Computed values

compound  space group  case  expt.  method  remark  result
PtSe2  -  sheet  -  r²SCAN  -  valence band maximum below the vacuum level 5.95 eV
Mo₂O₃S₃  C2/m  -  -  r²SCAN  doubtful: the average over energy may be far from the value at the Fermi level itself, and can even change the other way  D(E) averaged from about 0.2 eV below to about 0.2 eV above E_F 0.318 states/eV per atom
ordered CuIn₀.₅Al₀.₅O₂  P3̄m1  -  -  SevenNet-l3i5+D3(BJ) (machine-learned potential)  -  bulk modulus 151 GPa
α-tin  -  biaxial ε_∥ = +0.75%, (001) plane  -  LDA  -  D(E) averaged from about 0.2 eV below to about 0.2 eV above E_F 0.059 states/eV per atom; E_strain 0.849 meV/atom; average of the two in-plane principal stresses (tension taken as positive) 0.490 GPa
Ni₃SO₆  R3  -  -  PBE  not the ground state  conduction-band effective mass 3.49 mₑ
shandite Pb₂Ni₃S₂  -  -  -  SevenNet-0 (machine-learned potential)  -  ΔE_f -0.32 eV per atom
PbSn₂Si  Pmm2  biaxial ε_∥ = -1.5%, (001) plane  -  PBE  -  a-axis lattice constant 4.453 Å; unit-cell parameter b 4.519 Å; unit-cell edge length c 6.634 Å; ρ_calc 5.881 g/cm³; mean nearest-neighbor separation 2.733 Å; d_min(Si–first shell) 2.674 Å
Cu2ZnSnSe4  I-42m  +1.5% biaxial strain in the (001) plane  -  PBE  doubtful  strain along the (001) plane normal -1.933 %
Sb₂SeTe₂  -  two-dimensional crystal, strained -1.5% along both in-plane axes  -  r²SCAN  doubtful  valence band maximum below the vacuum level 5.38 eV
In₃BP₄  Pmmm  -  -  PBEsol  -  D(E) averaged from about 0.2 eV below to about 0.2 eV above E_F 0.452 states/eV per atom
SnGe  R3m  +3% biaxial strain in the (0001) plane  -  PBE  -  D(E) averaged from about 0.2 eV below to about 0.2 eV above E_F 0.158 states/eV per atom
m-zirconia  -  biaxial ε_∥ = -2.25%, (010) plane  unstrained ZrO2 (P21/c): band gap = 5.5 eV  WC  -  calculated VBM–CBM gap 3.70 eV
Sn₂CuAu  P3̄1m  -  -  PBEsol  -  a-axis lattice constant 7.360 Å; unit-cell edge length c 5.240 Å; ρ_calc 10.09 g/cm³; mean nearest-neighbor separation 2.684 Å; d_min(Sn–first shell) 2.748 Å; first-shell Sn bond distance (max.) 2.826 Å
Ga₃P₂Sb  P3m1  -  -  PBE+D3  -  ΔE_f -0.28 eV per atom
Co₂YSi₂  I4/mmm  -  -  r²SCAN  -  D(E) averaged from about 0.2 eV below to about 0.2 eV above E_F 0.430 states/eV per atom
Ga₂PtFe  P4/mmm  -  -  PBE  doubtful  D(E) averaged from about 0.2 eV below to about 0.2 eV above E_F 0.292 states/eV per atom
PtTaSe₄  C2/m  -  -  rev-vdW-DF2  -  ΔE_f -0.48 eV per atom
PdHfS₄  P2/m  -  -  r²SCAN+rVV10  -  ΔE_f -1.03 eV per atom
TeSe3  Cmmm  -  -  PBEsol  -  D(E) averaged from about 0.4 eV below to about 0.4 eV above E_F 0.545 states/eV per atom
HfSn2GeO8  Cmm2  -  -  LDA  -  a-axis lattice constant 6.578 Å; unit-cell parameter b 6.610 Å; unit-cell edge length c 6.229 Å; ρ_calc 7.560 g/cm³; mean nearest-neighbor separation 1.957 Å; d_min(Ge–first shell) 1.900 Å
Pt3In3BC  Amm2  -  -  MACE-MPA-0 (machine-learned potential)  -  ΔE_f 0.22 eV per atom
Co₂MgO₃  P3m1  -  -  PBE  -  average volume per atom 12.0 Å³/atom
GaFe₁₂Sc₂Ge₁₁  P6̄m2  -  -  PBE  -  largest local magnetic moment (spin contribution) 1.840 Bohr magnetons
ordered Ge₀.₄Si₀.₆C  P3m1  biaxial ε_∥ = -1.5%, (0001) plane  -  PBEsol  -  E_strain 9.031 meV/atom; average of the two in-plane principal stresses (tension taken as positive) -8.778 GPa